At the GLLB-SC level, BaCu2HfS4 [I222] shows a calculated VBM–CBM gap of 3.03 eV.
According to PBEsol, PNO [Cc] (+3% biaxial strain in the (001) plane) has a calculated VBM–CBM gap of 4.87 eV.
According to LDA, YCuS2 [P3m1] (on the lattice of YCuSe2) has a calculated VBM–CBM gap of 1.35 eV.
At the HSE06 level, Zr2IrPtCu2Al2 [P-4m2] shows a calculated VBM–CBM gap of 0.00 eV.
At the HISS level, Lu4Ti2MgZnN2 [I4/mmm] shows a calculated VBM–CBM gap of 0.00 eV.
At the rVV10 level, Hf2ZrSnSe8 [C2/m] shows a calculated VBM–CBM gap of 0.00 eV.
According to r2SCAN0, chalcopyrite CuGaS2 [I-42d] (+0.75% biaxial strain in the (001) plane) has a calculated VBM–CBM gap of 3.08 eV. Experimentally, unstrained CuGaS2 (chalcopyrite, I-42d) has a band gap of 2.43 eV.
At the PBEsol level, In3Al2P4N [R3m] shows a calculated VBM–CBM gap of 0.00 eV.
At the RS-DDH level, Sr2RuH6 [Fm-3m] shows a calculated VBM–CBM gap of 4.42 eV.
At the PBEsol level, Ca2H2O2ClBr [P3m1] shows a calculated VBM–CBM gap of 4.46 eV.
At the SCAN level, bismuth oxyselenide [I4/mmm] shows a calculated VBM–CBM gap of 0.68 eV.
According to HSE06, h-boron nitride [P6_3/mmc] (+0.75% uniaxial strain along [1-100]) has a calculated VBM–CBM gap of 5.49 eV. In the lab, unstrained BN (hexagonal, P63/mmc) shows a band gap of 5.95 eV (single crystal, direct).
According to HSE06, bismuth metasilicate [Cmc2_1] (-1.5% biaxial strain in the (100) plane) has a calculated VBM–CBM gap of 4.21 eV.
According to PBEsol, YAgGe2S4 [P2/m] has a calculated VBM–CBM gap of 0.23 eV.
At the r2SCAN level, zinc telluride [P6_422] (-2.4% biaxial strain in the (11-20) plane) shows a calculated VBM–CBM gap of 0.94 eV. Experimentally, unstrained ZnTe (F-43m) has a band gap of 2.2 eV (approximate).
At the PBEsol level, CoIrNi2Cu8 [I4/mmm] shows a calculated VBM–CBM gap of 0.00 eV.
At the HSE06 level, defect zinc-blende Si3P4 (-0.75% biaxial strain in the (110) plane) shows a calculated VBM–CBM gap of 0.99 eV.
According to HSE06, Sc2N [R-3m] has a calculated VBM–CBM gap of 0.00 eV.
According to HSE06, wurtzite cadmium monosulfide [P6_3mc] has a calculated VBM–CBM gap of 2.18 eV. In the lab, CdS (P63mc) shows a band gap of 2.42 eV (wurtzite, at Γ).
At the HSE06 level, CaMoN2 [P63/mmc] shows a calculated VBM–CBM gap of 0.49 eV.
At the HSE06 level, Sr4SbBiO [I4mm] shows a calculated VBM–CBM gap of 1.57 eV.
According to r2SCAN+D3(BJ), Ti2V2W3 [R-3m] has a calculated VBM–CBM gap of 0.00 eV.
At the r2SCAN-L level, AgCu2Sn [P4mm] shows a calculated VBM–CBM gap of 0.00 eV.
At the HSE06 level, YCuSnSe2S [Cc] shows a calculated VBM–CBM gap of 1.99 eV.
According to rVV10, SnSSe [P2_1/m] has a calculated VBM–CBM gap of 0.48 eV. Experiment gives SnSSe (alloy, P-3m1) a band gap of 1.59 eV (nanostructure, diffuse reflectance).
According to HSE06, SrCu2O2 [I41/amd] has a calculated VBM–CBM gap of 3.23 eV. In experiments on it, the band gap is 3.3 eV.
At the r2SCANh level, CuGa3P2Se2 [P-4m2] shows a calculated VBM–CBM gap of 1.45 eV.
According to SCAN+rVV10, TaW5Nb2 [I4/mmm] has a calculated VBM–CBM gap of 0.00 eV.
According to LDA, LaCuSi [P63/mmc] (-4.5% uniaxial strain along [11-20]) has a calculated VBM–CBM gap of 0.00 eV.
At the LDA level, Sc2MnNi2Sn [P-3m1] (on the lattice of Sc2MnRu2Sn) shows a calculated VBM–CBM gap of 0.00 eV.
According to HSE06+D3(BJ), SrTl2O2 [R-3m] has a calculated VBM–CBM gap of 2.41 eV.
According to evGW@r2SCAN, InGa4As5 [I-4m2] (on the lattice of InGa4P5) has a calculated VBM–CBM gap of 1.77 eV. Measurements on Ga0.8In0.2As (alloy, F-43m) find a band gap of 1.13 eV (film, 300 K, direct; epitaxial single crystal on (100) GaAs, n = 1e17-1e18 cm-3, electroreflectance).